We ran PBEsol on cubic SrAuH3 (Pm-3m) and found that its density is 7.990 g/cm³, its mean distance to the nearest neighbour is 2.117 Å, its lattice constant a is 3.910 Å and its mean distance from the Au site to its 6 nearest neighbours is 1.955 Å.
We ran HSE06@PBE on monoclinic InGaO3 (C2/m) (at 2 GPa) and found that its computed band gap is 3.10 eV. In the lab, InGaO3 (β-Ga2O3 type, C2/m) at ambient pressure shows a band gap of 3.3 eV (approximate).
When a free-standing 2D crystal of Al2SeS (-1.5% biaxial strain in its plane) is calculated with r2SCAN, the computed smallest direct gap is 3.106 eV.
We ran GW (G0W0 from PBE) on tetragonal SiC3 (P-4m2) and found that its computed smallest direct gap is 2.782 eV.
When CdHgTe2 (P-4m2) (+1% uniaxial strain along [100]) is calculated with PET-MAD-S 1.6 (machine-learned potential), the lowest optical phonon at the zone centre (negative if imaginary) is 23.32 cm⁻¹.
We ran PBE on tetragonal Ga8CoDy2 (P4/mmm) and found that its volume is 18.2 Å³/atom.
We ran PBEsol on monoclinic CrTiN2 (P2/m) and found that its volume is 8.9 Å³/atom.
We ran optB88-vdW on AlB2-type HfB2 (P6/mmm) (-1.6% uniaxial strain along [0001]) and found that its density of states within about 0.2 eV of the Fermi level is 0.102 states/eV per atom, its energy relative to the unstrained cell is 3.165 meV/atom and its uniaxial stress, positive in tension is -6.521 GPa.
When cubic LaB6 (Pm-3m) is calculated with PET-OMAD-S (machine-learned potential) (remark: without LO-TO splitting), the highest zone-center phonon is 1236 cm-1. In the lab, it shows a highest zone-centre phonon of 1234 cm⁻¹ (powder, Raman scattering).
When tetragonal Ti2CuRu (P4/mmm) (on the lattice of RuCuAl2) is calculated with PBEsol, the resistivity times mean free path, ρλ (in the basal plane) is 9.823 10⁻¹⁶ Ω m² and the resistivity times mean free path, ρλ (along c) is 7.279 10⁻¹⁶ Ω m².
We ran PBEsol on cubic ReTe2 (Pa-3) and found that its volume is 22.5 Å³/atom.
When trigonal Cd3SeTe2 (P3m1) is calculated with PBEsol+D3, the shear modulus (Hill average) is 12.16 GPa, the Young's modulus (Hill average) is 33.69 GPa, the elastic constant C11 is 70.06 GPa, the elastic constant C12 is 40.97 GPa and the elastic constant C13 is 37.08 GPa.
We ran LDA on monoclinic NiPt3MnFe3 (P2/m) (remark: doubtful: it includes the strain energy of another functional's geometry) and found that its formation energy is -0.09 eV/atom.
When tetragonal GaCe2Sb4As (I4mm) (-3.6% biaxial strain in the (001) plane) is calculated with r2SCAN, the strain normal to the (001) plane is 5.285 %.
When tetragonal Al3LiNi12 (P4/mmm) is calculated with PBE, the formation energy is -0.32 eV/atom.
We ran GW (G0W0 from PBE) on beta-GaS (P6_3/mmc) (started as P63/mmc) and found that its computed band gap is 2.36 eV. In experiments on GaS (P63/mmc), the band gap is 2.52 eV (layered hexagonal, photoconductivity spectroscopy).